Simulation summary

According to PET-MAD-S 1.6 (machine-learned potential), Fr3YLu2S6 (#12) (at 4 GPa) has an average volume per atom of 27.0 Å³/atom.

According to DFT (PBEsol), RuPdNi2B2 (#42) ((010) plane strained biaxially by -0.8%) has an average volume per atom of 9.9 Å³/atom.

According to DFT (PBEsol), monoclinic Cu2SiS3 (#9) has an average volume per atom of 17.1 Å³/atom.

At the CHGNet 0.3.0 (machine-learned potential) level, FeSi5 (#140) ((001) plane strained biaxially by -2%) shows an average volume per atom of 13.0 Å³/atom.

According to MACE-MPA-0 (machine-learned potential), ordered PbS0.4Se0.2Te0.4 (#107) ((110) plane strained biaxially by +1%) has an average volume per atom of 32.3 Å³/atom.

At the DFT (PBEsol) level, Ca2LaCuSe4 (Cmmm) shows an average volume per atom of 24.3 Å³/atom.

At the GFN1-xTB (tight binding) level, Cu7Tl (#225) shows an average volume per atom of 15.7 Å³/atom.

Measurements on Mg2GeO4 (Fd-3m) find a volume of 10.01 Å³/atom (diffraction). According to rigid-ion Morse (force field), Mg2GeO4 (Fd-3m) has an average volume per atom of 10.4 Å³/atom.

At the WC level, AgHBr2 (#140) shows an average volume per atom of 19.6 Å³/atom.

At the rMS-RPBEl level, Nb3Al4 (Immm) shows an average volume per atom of 16.7 Å³/atom.

At the DFT (PBEsol) level, Ca2ScNbO6 (#123) shows an average volume per atom of 12.8 Å³/atom.

At the DFT (PBEsol) level, Al4NP2Sb (#25) shows an average volume per atom of 19.0 Å³/atom.